Computed values

Calculations on VCoSi (#216) with AM05 (remark: without LO-TO splitting) yield a highest Γ-point phonon frequency of 382 cm-1.

Calculations on VTi3Si4 (Pm) with PET-MAD-S 1.6 (machine-learned potential) (remark: without LO-TO splitting) yield a highest Γ-point phonon frequency of 465 cm-1.

With MACE-MPA-0 (machine-learned potential), we obtain for Cd2ZnTe3 (#44) (uniaxially strained by +0.75% along [001]) (remark: without LO-TO splitting) a highest Γ-point phonon frequency of 159 cm-1.

Calculations on H2CdO2 (#164) (uniaxially strained by -1% along [0001]) with MACE-MPA-0+D3(BJ) (machine-learned potential) (remark: without LO-TO splitting) yield a highest Γ-point phonon frequency of 3714 cm-1. When unstrained H2CdO2 (P-3m1) is measured, the highest zone-centre phonon is 3607 cm⁻¹ (powder, infrared absorption).

Calculations on lithium hydride (#225) (shear strain of +3.6% between the [110] and [001] directions) with GGA-PBEsol (remark: without LO-TO splitting) yield a highest Γ-point phonon frequency of 630 cm-1. Experiment gives unstrained LiH (Fm-3m) a highest zone-centre phonon of 592 cm⁻¹ (zone-centre TO phonon).

Calculations on Cu2AuIn (#216) (pressurized to 8 GPa) with GGA-PBEsol (remark: without LO-TO splitting) yield a highest Γ-point phonon frequency of 187 cm-1.

Calculations on cadmium telluride (uniaxially strained by +1% along [111]) with PBE+D3(BJ) (remark: without LO-TO splitting) yield a highest Γ-point phonon frequency of 143 cm-1. In experiments on unstrained CdTe (F-43m), the highest zone-centre phonon is 141 cm⁻¹ (Raman scattering).

Calculations on zinc metastannate (#155) with r²SCAN (remark: without LO-TO splitting) yield a highest Γ-point phonon frequency of 674 cm-1.

Calculations on In2B2AlP5 (R3m) with PET-OMat-S (machine-learned potential) (remark: without LO-TO splitting) yield a highest Γ-point phonon frequency of 714 cm-1.

Calculations on GeSnSeTe (#160) with PET-OMat-S (machine-learned potential) (remark: without LO-TO splitting) yield a highest Γ-point phonon frequency of 162 cm-1.

Calculations on Ca5Cl2Br8 (P4/n) with GGA-PBEsol (remark: without LO-TO splitting) yield a highest Γ-point phonon frequency of 228 cm-1.

With DFT-LDA, we obtain for InGaSb2 (P3m1) (remark: without LO-TO splitting) a highest Γ-point phonon frequency of 211 cm-1.